First-principles data

orthorhombic TaW (Cmmm, no. 65) by PET-OMAD-S (machine-learned potential) -> G_VRH 64.82 GPa, VRH Young's modulus 177.9 GPa, ν_VRH 0.372, longitudinal wave speed c_L in a polycrystal 4.170 km/s, shear sound speed (polycrystalline) 1.881 km/s, Debye characteristic temperature from elastic data 247.9 K
tetragonal CaZrIr2 (P4/mmm, no. 123), under biaxial strain of -4.5% in the (001) plane, other dimensions fixed by MACE-MPA-0 (machine-learned potential) -> lowest zone-centre optic mode frequency (negative when imaginary) 89.68 cm^-1
tetragonal Mg2AgGaTe4 (I-42m, no. 121), +3% [001] uniaxial strain by HISS -> lowest zone-centre optic mode frequency (negative when imaginary) 44.77 cm^-1
rock-salt MgSe (Fm-3m) by PET-OMAD-S (machine-learned potential) (remark: without LO-TO splitting) -> highest optical phonon frequency at Γ 188 cm^-1
orthorhombic HfGa2 (Cmcm, no. 63) by DFT (LDA) -> DOS within ~0.2 eV of E_F 0.532 states/eV per atom
gamma-GaSe (R3m), +2.4% uniaxial strain along [1-100], other dimensions held by HSE06+D3 -> computed E_g^dir 1.625 eV [experimental value: unstrained GaSe (R3m): band gap 2.01 eV (295 K, photoluminescence peak)]
trigonal HfTi2S6 (P-31m, no. 162) by PET-MAD-S 1.6+D3(BJ) (machine-learned potential) -> volume 20.1 Å³/atom
orthorhombic NbVB4 (Pmma, no. 51), (2+2) SL by DFT-r2SCAN -> λ 0.630, electron mean free path at 300 K 5.265 nm
trigonal BaSrCa2O2Te2 (P3m1, no. 156), +3.6% (0001) biaxial strain by r²SCAN+D4 -> computed energy band gap 2.82 eV
tetragonal ordered HfZn0.5Cd0.5 (P4/mmm, no. 123) by optB88-vdW -> formation energy per atom -0.11 eV atom⁻¹
BAs (Fm-3m) by DFT-HSE06 -> DOS within ~0.2 eV of E_F 0.339 states/eV per atom, Fermi-surface average of v_F 13.94 10⁵ m/s
tetragonal TiPd5P (P4/mmm, no. 123) by DFT-PBEsol -> C33 294.5 GPa, C44 70.50 GPa, ν_VRH 0.348, longitudinal wave speed c_L in a polycrystal 5.401 km/s, shear sound speed (polycrystalline) 2.611 km/s, Debye characteristic temperature from elastic data 357.3 K
BaCa2Sb2 (P-3m1) by PET-OMAD-S (machine-learned potential) -> bulk modulus B_0 31 GPa
full-Heusler ZrNi2Sn, keeping the NbNi2Sn lattice by DFT-r2SCAN -> DOS within ~0.2 eV of E_F 0.515 states/eV per atom, Fermi-surface average of v_F 3.980 10⁵ m/s, largest atomic spin magnetic moment 0.000 μ_B, unscreened plasma energy averaged over polarisation directions 4.112 eV, (ρλ)_avg over directions 13.30 10⁻¹⁶ Ω m²
ScAl3N4 (Pm) by DFT-r2SCAN -> shortest center-to-vertex distance in the N coordination polyhedron 1.845 Å, longest center-to-vertex distance in the N coordination polyhedron 2.145 Å
ScRhPtAu (Pmmm) by DFT-HSE06 -> DOS within ~0.2 eV of E_F 0.535 states/eV per atom, Fermi-surface average of v_F 4.645 10⁵ m/s, G_VRH 83.36 GPa, VRH Young's modulus 217.5 GPa, ν_VRH 0.305, longitudinal wave speed c_L in a polycrystal 4.593 km/s
monoclinic HfZrSe2Te2 (Cm, no. 8), -1.5% (100) biaxial strain by r²SCAN+D3(BJ) -> longest center-to-vertex distance in the Zr coordination polyhedron 2.896 Å, lattice strain perpendicular to the (100) planes 0.762 %
tetragonal MgHfGa2 (P4/mmm, no. 123) by SOGGA -> lowest zone-centre optic mode frequency (negative when imaginary) 128.6 cm^-1
Pt2GeSi (Fm-3m) by DFT-r2SCAN -> formation energy per atom -0.06 eV atom⁻¹
cubic ZrRuIrAl (F-43m, no. 216) by DFT-HSE06 -> computed E_g^dir 0.760 eV
hexagonal SrPdAg4 (P-6m2, no. 187) by PET-OMAD-S (machine-learned potential) -> volume 20.1 Å³/atom
cubic Ta6NiPt (Pm-3, no. 200) by BEEF-vdW -> computed energy band gap 0.00 eV
Ta2NbCN2 (Pm) by r²SCAN+SOC -> computed energy band gap 0.00 eV
tetragonal Li2SrTiO4 (I-42m, no. 121) by DFT-HSE06 -> volume 12.1 Å³/atom
tetragonal CuMg2AlS4 (I-42m, no. 121) by r²SCAN+D3(BJ)-ATM (remark: doubtful) -> directionally averaged hole effective mass (harmonic mean) 1.742 m₀
monoclinic Na6AsPS8 (Pm, no. 6) by DSH -> computed energy band gap 4.97 eV
Ir, +1.6% [110] uniaxial strain, lateral dimensions fixed by DFT-HSE06 -> DOS within ~0.2 eV of E_F 0.737 states/eV per atom, Fermi-surface average of v_F 9.361 10⁵ m/s
cubic MgAgNiAl (F-43m, no. 216) by LAK -> DOS within ~0.2 eV of E_F 0.375 states/eV per atom, Fermi-surface average of v_F 8.697 10⁵ m/s
PbSi5C4Ge2 (P3m1) by HSE12s -> DOS within ~0.4 eV of E_F 0.104 states/eV per atom
monoclinic ordered In0.5Ga0.5As (Cm, no. 8), under biaxial strain of +1.5% in the (001) plane, other dimensions fixed by DFT (LDA) -> energy difference ΔE with respect to the unstrained lattice 5.024 meV/atom, average in-plane stress (tensile positive) 2.089 GPa
LaAgCdSb2 (P3m1) by DFT-HSE06 -> a-axis lattice constant 4.693 Å, cell length c 7.527 Å, density 6.972 g cm⁻³, mean nearest-neighbour distance 2.927 Å, shortest center-to-vertex distance in the La coordination polyhedron 3.215 Å, longest center-to-vertex distance in the La coordination polyhedron 3.992 Å
tetragonal Ca2LaY (P4mm, no. 99) by DFT-HSE06 -> C13 18.55 GPa, C33 28.80 GPa, C44 16.50 GPa, ν_VRH 0.274, longitudinal wave speed c_L in a polycrystal 3.448 km/s, shear sound speed (polycrystalline) 1.925 km/s